{"compound": "magnesium iron hydride (Mg₂FeH₆)", "space_group": "#225", "method": "DFT-r2SCAN", "volume [Å3/atom]": 7.1, "experiment": "volume = 7.38 Å³/atom (diffraction)"}
{"compound": "hafnium beryllium carbide (Hf₃Be₄C₅)", "space_group": "#166", "method": "DFT-r2SCAN", "shear modulus [GPa]": 205, "Young's modulus [GPa]": 474}
{"compound": "TlBaPbBiAsF5", "space_group": "P3m1", "method": "HSE06 with spin-orbit coupling", "Rashba contribution to the spin texture at the valence band edge (HSE06) [%]": 100}
{"compound": "indium sulfide (In₅S₇)", "space_group": "#12", "system": "(001) surface plane", "method": "DFT-r2SCAN", "surface energy [J m-2]": 0.24}
{"compound": "Co6NiCuB4", "space_group": "Pm", "method": "DFT-r2SCAN", "crystallographic density D_x [g/cm³]": 8.29, "energy relative to competing phases [meV per atom]": 74, "atomization energy per atom [eV per atom]": 5.27, "DOS at the Fermi level [per eV per atom]": 0.40}
{"compound": "Li4Al3Ti3Nb5O25", "space_group": "Cm", "method": "DFT-r2SCAN", "remark": "without LO-TO splitting", "highest phonon wavenumber at q = 0 (without LO–TO splitting) [cm-1]": 1014}
{"compound": "ZrSi2", "space_group": "P42/nmc", "system": "(100) surface", "method": "DFT-r2SCAN", "surface energy [J m-2]": 1.76}
{"compound": "Bi2O2(TeO3)", "space_group": "Cmce", "method": "DFT-HSE06", "calculated band gap [eV]": 2.96, "experiment": "Bi2O2(TeO3) (Aem2): band gap = 3.21 eV"}
{"compound": "ScTaCo2Bi2", "space_group": "I-42d", "method": "DFT-PBEsol", "E_form [eV per atom]": -0.32}
{"compound": "CuSc3O5", "space_group": "C2/c", "method": "r2SCAN+U", "bulk modulus [GPa]": 166}
{"compound": "tin antimonide (Sn₄Sb)", "space_group": "#166", "method": "phonons alone in r2SCAN, at 300 K", "mean free path of conduction electrons at 300 K with the r2SCAN meta-GGA [nm]": 6.9}
{"compound": "cuspidine-type Nd₄Ga₂O₉", "method": "DFT-HSE06", "volume [Å3/atom]": 15.6}
{"compound": "zinc molybdenum oxide (ZnMoO₄)", "space_group": "#13", "method": "DFT-HSE06", "calculated minimum vertical gap between the valence and conduction bands [eV]": 3.78, "calculated E_g^SOC [eV]": 3.75, "crystallographic density D_x [g/cm³]": 5.67, "energy relative to competing phases [meV per atom]": 45, "experiment": "band gap = 3.22 eV (wolframite); ZnMoO4 (P-1): density = 4.34 g/cm³"}
{"compound": "silver copper tin telluride (AgCuSnTe₃)", "space_group": "#11", "method": "Meep, on r2SCAN+rVV10", "wire-grid extinction ratio (ER) at λ = 248 nm [dB]": 20.1, "wire-grid polarizer transmittance at 248 nm [%]": 43}
{"compound": "LiAlSiS₄", "space_group": "#7", "method": "r2SCAN+rVV10", "E_form [eV per atom]": -1.15}
{"compound": "Lu2Ge2O7", "space_group": "C2/m", "method": "DFT-r2SCAN", "net magnetic moment μ [μB per atom]": 0.00}
{"compound": "Y₆MgC₃S₄", "space_group": "#166", "system": "wavelength: 850, thickness: 600, diameter: 5, bias: 1.2, gap: HSE06, bands: hse06", "method": "AMSET (on HSE06's bands)", "electron drift mobility in the photodiode [cm² V⁻¹ s⁻¹]": 243.4, "hole mobility in the photodiode [cm² V⁻¹ s⁻¹]": 51.4}
{"compound": "scandium oxide (ScO₂)", "space_group": "#71", "method": "DFT-r2SCAN", "net magnetic moment μ [μB per atom]": 0.00}
{"compound": "barium nickel oxide (BaNiO₃)", "space_group": "#185", "system": "temperature: 300", "method": "Boltzmann equation in the hybrid HSE06", "LTC in the most thermally resistive direction at 300 K from the phonon Boltzmann equation at the HSE06 level [W m⁻¹ K⁻¹]": 2.27, "κ_L anisotropy (max/min) at 300 K from the HSE06 phonon BTE": 15.55, "mean ratio of phonon linewidth to phonon frequency at 300 K from the Boltzmann equation with HSE06 force constants [%]": 1.41, "fractional contribution of the wave-like channel to κ_ph at T = 300 K (BTE, HSE06 force constants) [%]": 6.51}
{"compound": "CuZnVO4", "space_group": "R-3", "method": "r2SCAN+U", "volume [Å3/atom]": 13.4}
{"compound": "(CF₄)(NOF₃)", "space_group": "#1", "method": "r2SCAN+rVV10", "net magnetic moment μ [μB per atom]": 0.00}
{"compound": "lead tin sulfide (PbSnS₂)", "space_group": "#14", "system": "temperature: 600, bands: hse06, carriers: electrons, doping: 19", "method": "strained cells' stresses (r2SCAN+rVV10)", "P-wave modulus M as provided to AMSET [GPa]": 61}
{"compound": "samarium nickel phosphide (SmNi₂P₂)", "space_group": "#139", "system": "(116) surface plane, without spin polarization", "method": "DFT-r2SCAN", "surface energy [J m-2]": 1.23}
{"compound": "intermetallic TiNbRu₄Ga₂", "space_group": "#123", "method": "DFT-PBEsol", "crystallographic density D_x [g/cm³]": 10.12, "energy relative to competing phases [meV per atom]": -11, "DOS at the Fermi level [per eV per atom]": 0.60}